Compound  Symmetry  System  Theory  Result  expt.
rhombohedral SrBaI3Cl  R3m  -  SevenNet-l3i5 (machine-learned potential)  formation enthalpy -1.99 eV/atom  -
rhombohedral calcium stannate  R-3  +2% isotropic strain within the (0001) plane  r²SCAN  mean atomic volume 13.7 Å³/atom  unstrained CaSnO3 (R-3): volume = 13.29 Å³/atom (diffraction)
InBNP  P3m1  -  PET-OMAD-S (machine-learned potential)  c44 41.79 GPa; Poisson's ratio (Voigt–Reuss–Hill average) 0.287; longitudinal acoustic velocity (polycrystalline average) 6.511 km/s; polycrystalline transverse sound velocity 3.558 km/s; θ_D from elastic constants 493.2 K  -
trigonal Ca2SF2  P-3m1  -  AM05  mean atomic volume 17.1 Å³/atom  -
cubic Cd2AgSc  Fm-3m  constrained to the ScAgZn2 lattice  rSCAN  computed electronic band gap 0.00 eV  -
rhombohedral NaScO2  R-3m  -  vdW-DF-cx  formation enthalpy -2.89 eV/atom  -
monoclinic Ca2N2F  C2/c  +2% isotropic strain within the (001) plane  PET-OMat-S (machine-learned potential)  elastic strain energy 4.045 meV per atom; average in-plane stress (tensile positive) 2.061 GPa  -
cubic dimagnesium carbide  Fm-3m  +1.5% isotropic strain within the (001) plane  vdW-DF-cx  computed electronic band gap 0.66 eV  -